ordered Cd₀.₂₅Zn₀.₇₅S [P-43m, no. 215], V_Cd defect by r2SCAN with HSE06 band edges (remark: further charges may be stable) -> zero-phonon transition energy for electron capture by the q = -1 defect 1.65 eV, E_rel (e⁻ capture at q = -1) 0.48 eV, mean energy of the phonons coupled to electron capture by a center of charge -1 23 meV, S (Huang–Rhys, lower bound) for e⁻ capture at q = -1 20.9, classical electron capture barrier ΔE_b (initial charge -1) 0.71 eV, peak photon energy emitted if electron capture by the -1 charge state is radiative 1.17 eV
ZnSe₀.₂₄₄Te₀.₇₅₆ [F-43m, no. 216], chemically disordered alloy by r2SCAN+rVV10 -> mean first-shell distance R for Zn–Te pairs 2.62 Å, mean first-shell distance R for Zn–Se pairs 2.48 Å
AlZn₂CuSe₄ (101) [I-42m, no. 121], terminated by half a layer of Cu, with Se beneath, from the bulk band edges by HSE06 -> E_vac − E_VBM 5.98 eV
Mn₂BaAs₂ (101) [I4/mmm, no. 139], As-terminated, with Mn beneath by r2SCAN -> outward relaxation of surface As atoms relative to the slab center -0.07 Å
AlLiCl₄ (001) [P2₁/c, no. 14], terminated by 2 Cl, with Li beneath, from the bulk band edges by r2SCAN -> E_vac − E_VBM 8.29 eV
Ti3VN4 [Pm-3m], dilute Cu solute by r2SCAN (remark: it replaces V; with a chemical potential of -1.68 eV for the replaced atom) -> ΔH_sol (elemental solute reference) 1.62 eV
Mo₂Tm₂C₃ (100) [C2/m, no. 12], C-terminated, with Tm beneath and, on the other side, Tm-terminated, with Mo beneath by r2SCAN -> mean E_surf 2.57 J m⁻², directionally averaged mean tensile surface stress f 0.0 N/m
alpha-GeTe [R3m], Ti on Ge's site by r2SCAN+rVV10 with HSE06 band edges -> zero-phonon transition energy for electron capture by the q = +1 defect 0.41 eV, E_rel (e⁻ capture at q = +1) 0.09 eV, peak photon energy emitted if electron capture by the +1 charge state is radiative 0.32 eV, FWHM at 300 K of the luminescence from electron capture by a centre of charge +1 0.16 eV
NaPrSe₂O₈ [P-1, no. 2], Na_Pr defect by r2SCAN with HSE06 band edges (remark: further charges may be stable) -> zero-phonon transition energy for electron capture by the q = -1 defect 3.50 eV, E_rel (e⁻ capture at q = -1) 1.32 eV, mean energy of the phonons coupled to electron capture by a center of charge -1 69 meV, S (Huang–Rhys, lower bound) for e⁻ capture at q = -1 19.1, classical electron capture barrier ΔE_b (initial charge -1) 0.90 eV, peak photon energy emitted if electron capture by the -1 charge state is radiative 2.18 eV
L12 Pt₃Ti (110) [Pm-3m, no. 221], terminated by half a layer of Pt, with TiPt beneath by r2SCAN -> directionally averaged tensile surface stress 1.7 N/m
AlZn₂SrGe (001) [Imm2, no. 44], terminated by half a layer of Sr, with Ge beneath by r2SCAN -> work function φ 2.38 eV
2H β-CuSCN (11-20), CuSCN-terminated, with CuSCN beneath, from the bulk band edges by r2SCAN -> E_vac − E_VBM 4.89 eV [experiment: CuSCN (beta-CuSCN, P63mc): ionisation energy 5.72 eV (film, synchrotron photoelectron spectroscopy)]
W2Fe5SiB2 [P4/mbm], neutral Fe vacancy, site 2c at 0 0.5 0.5, Fe-rich by r2SCAN -> defect formation enthalpy ΔH_f 1.11 eV
zinc-blende CdTe, Ga_Cd–V_Cd center by r2SCAN -> charge-state transition level (+/−) referenced to the VBM 0.01 eV
ferroelectric Sn₂P₂S₆ (011), terminated by half a layer of Sn, with S beneath, from the bulk band edges by HSE06 -> conduction band minimum below the vacuum level 2.93 eV
AlB2-type ScB2 [P6/mmm], dilute Ni solute by r2SCAN (remark: it replaces Sc; with a chemical potential of -2.66 eV for the replaced atom) -> ΔH_sol (elemental solute reference) 0.59 eV
tetragonal Heusler MnRh₂Sb (101), terminated by half a layer of Mn, with Rh beneath by r2SCAN -> outward relaxation of surface Mn atoms relative to the slab center -0.13 Å
Sr3GeO5 [P4/ncc], F on O's site, site 4c at 0.25 0.25 0.29, in the growth that favours it most by r2SCAN with HSE06 band edges -> formation energy with the Fermi level at midgap -0.58 eV
KHgSbS3 [C2/c], (001) surface, ending in K over Sb, from the bulk band edges by r2SCAN+rVV10 -> E_vac − E_VBM 4.48 eV
YbMo2Al4 [I4/mmm], (110) surface, ending in Al over 2 Mo by r2SCAN -> work function φ 4.80 eV
Ga₂CuAgO₄ [P-6m2, no. 187], Ga_Cu defect by HSE06 (remark: further charges may be stable) -> charge-state transition level (2+/+) referenced to the VBM 0.44 eV, charge-state transition level (2+/+) under the CBM 1.20 eV, charge-state transition level (+/0) referenced to the VBM 1.20 eV, donor ionization energy (+/0) 0.44 eV
AgNbP₂O₈ [C2/m, no. 12], N_O defect, Wyckoff position 8j (0.08, 0.26, 0.67) by r2SCAN with HSE06 band edges (remark: further charges may be stable) -> no. of unpaired e⁻ (charge 0) 1, no. of unpaired e⁻ (charge -1) 0.00
Fe₃Sb₂O₄Br₄ [Cmce, no. 64] by r2SCAN+U+rVV10 -> monolayer EA 3.86 eV, layer thickness d (between outermost atomic centres) 4.08 Å, bulk interlayer spacing 6.16 Å, shortest interlayer contact distance d_min 3.56 Å
Y₃LaSe₆ (30-1) [P2₁/m, no. 11], Se-terminated, with 2 Se beneath, from the bulk band edges by HSE06 -> E_vac − E_VBM 6.20 eV
Cr3Si-type V₃Ge (111), Ge-terminated, with 3 V beneath by r2SCAN -> work function φ 4.11 eV
shandite-type In₂Co₃S₂ (10-11), terminated by half a layer of CoIn, with S beneath by r2SCAN -> outward relaxation of surface Co atoms relative to the slab center -0.18 Å, outward relaxation of surface In atoms relative to the slab center -0.09 Å
Fe₃Ca₂O₈ (01-1) [P-1, no. 2], O-terminated, with O and Ca beneath by r2SCAN+U -> outward relaxation of surface O atoms relative to the slab center -0.13 Å
C-type Dy₂O₃, As_O defect by HSE06 (remark: further charges may be stable; 4f levels left out) -> charge-state transition level (3+/+) referenced to the VBM 2.08 eV, charge-state transition level (3+/+) under the CBM 3.40 eV, charge-state transition level (+/−) referenced to the VBM 3.44 eV, charge-state transition level (+/−) under the CBM 2.05 eV
h-BN, V_B–V_N center by PBE0 (remark: v_B can rearrange into a lower defect) -> binding energy (> 0 is attractive) for (V_B-V_N)[0] formed from V_B[−] + V_N[+] 4.69 eV, binding energy (> 0 is attractive) for (V_B-V_N)[−] formed from V_B[−] + V_N[0] 5.99 eV
ScAgSrSe₃ [Pnma, no. 62], V_Se defect, Wyckoff 4c, x = 0.12, y = 0.25, z = 0.87 by r2SCAN with HSE06 band edges (remark: further charges may be stable) -> charge-state transition level (2+/0) referenced to the VBM 0.23 eV, charge-state transition level (2+/0) under the CBM 1.46 eV
Nb₃Sc₁₁O₂₄ [P1, no. 1], N_O defect, crystallographic site 1a located at 0.44, 0.84, 0.76 by r2SCAN with HSE06 band edges -> no. of unpaired e⁻ (charge +3) 0.00, no. of unpaired e⁻ (charge +2) 1, no. of unpaired e⁻ (charge +1) 0.00, no. of unpaired e⁻ (charge -1) 0.00
chalcopyrite-type ZnSiP₂, Hᵢ defect by r2SCAN with HSE06 band edges -> charge-state transition level (+/−) referenced to the VBM 1.33 eV, charge-state transition level (+/−) under the CBM 0.66 eV